First-principles data

* Ga$_{3}$Al$_{5}$N$_{8}$ in Cm, carbon at the nitrogen position (C$_{\mathrm{N}}$) (site 4 of 8), 6.25% C: DFT-LDA lattice constant a 21.03 Å, lattice constant b 3.120 Å, lattice constant c 5.396 Å, mean distance from the doped site to its 4 nearest neighbours 1.942 Å, change in volume per atom 1.038 %
* ZrO$_{2}$, (001) thin film, about 8 Å thick, with Sn for the outermost Zr: GGA-PBEsol mean distance to the nearest neighbour 2.012 Å, height between the outermost atoms 6.470 Å, distance from a replaced site to the nearest atom of the rest of the film 1.945 Å
* SiSn in Ama2, (100) slab, 4.2 Å film, hydrogen-capped: GGA-PBEsol electron affinity 3.16 eV
* KCaCO$_{3}$F in P$\bar{6}$m2, (11$\bar{2}$0) slab, 5.2 Å film: r²SCAN calculated smallest direct gap 4.692 eV
* Pd$_{3}$Zn in P6$_{3}$/mmc, (0001) slab, 9.0 Å film: DFT-LDA (remark: doubtful: it includes the strain energy of another functional's geometry) surface energy 1.73 J/m²
* Y2TaNbO8 in Immm: DFT-LDA mean electron effective mass 1.00 electron masses
* 2H-CdI$_{2}$, freestanding sheet, 4 layers: DFT-LDA hole mass (harmonic mean over directions) 0.573 m_e
* In$_{4}$AlP$_{5}$ in Imm2, (100) slab, 6.2 Å film: PBE+D3 (remark: doubtful: it includes the strain energy of another functional's geometry) surface energy 0.86 J/m²
* AlBN$_{2}$ in R3m, (11$\bar{2}$0) slab, 8.5 Å film: r²SCAN ionization potential 5.19 eV
* SnSi5N8 in Pm, Se substituting for N (site 6 of 8), 1 in 16: B3LYP calculated gap between filled and empty levels 1.329 eV, net spin moment of the cell 1 μB, largest spin moment on one atom 0.301 μB
* Ta$_{3}$MoS$_{6}$ in R3, tungsten at the tantalum position (W$_{\mathrm{Ta}}$) (site 1 of 3), 16.7% W: GGA-PBEsol density of states within about 0.4 eV of the Fermi level 0.520 states/eV per atom
* GeSi5 in P3m1, (11-20) surface, 3.9 Å film, hydrogen-capped: PBE0@PBE calculated smallest direct gap 3.512 eV
* WMoSe$_{4}$ in Pmmn, freestanding sheet, 1 layer: PBE0@PBE calculated band gap 2.70 eV [observed: Mo0.5W0.5Se2 (monolayer, P63/mmc): optical gap 1.63 eV (monolayer, 12 K, photoluminescence)]
* Tl$_{4}$V$_{2}$O$_{7}$ in P$\bar{3}$m1, (10$\bar{1}$0) slab, 15.8 Å film: GGA-PBE surface energy 0.17 J/m²
* HgZn$_{3}$S$_{2}$Se$_{2}$ in Amm2: GGA-PBEsol volume 22.3 Å³ per atom
* Hf3TiCN3 in P4mm: GGA-PBE lattice constant a 3.192 Å, lattice constant c 9.001 Å
* Pb$_{4}$HfZrSn$_{2}$O$_{12}$ in Amm2: HSEsol (remark: doubtful: it includes the strain energy of another functional's geometry) energy of mixing from Pb2ZrSnO6 and Pb2HfSnO6 in the Pmm2 structure 0.072 meV/atom
* TiGeSi in C2/c, (001) surface, 4.4 Å film: r²SCAN work function 3.77 eV
* TaPbSe$_{2}$ in P$\bar{6}$m2, (11$\bar{2}$0) slab, 6.8 Å film: r2SCAN+rVV10 (remark: doubtful) density of states within about 0.2 eV of the Fermi level 0.264 states/eV per atom
* wurtzite GaP in P63mc, (11-20) surface, 3.9 Å film: HSE06@PBE calculated smallest direct gap 2.793 eV [observed: GaP (P63mc): band gap 2.19 eV (nanostructure, film, 10 K, photoluminescence excitation)]
* C54 TiSi2 in Fddd, (001) surface, 4.3 Å film: GGA-PBE (remark: doubtful: it includes the strain energy of another functional's geometry) surface energy 1.85 J/m²
* GeAsSe, indium at the germanium position (In$_{\mathrm{Ge}}$) (site 2 of 2) in a sheet, 1 in 8: MACE-MPA-0 (machine-learned potential) substitution energy -0.28 eV
* Bi2Sb2S3Te3, Sn substituting for Bi in a sheet, 1 in 4: HSEsol (remark: doubtful) work function 5.29 eV
* Bi2Sb4Te9 in C2/m, sheet, 2 layers: PBE+D3(BJ) ionization potential 4.77 eV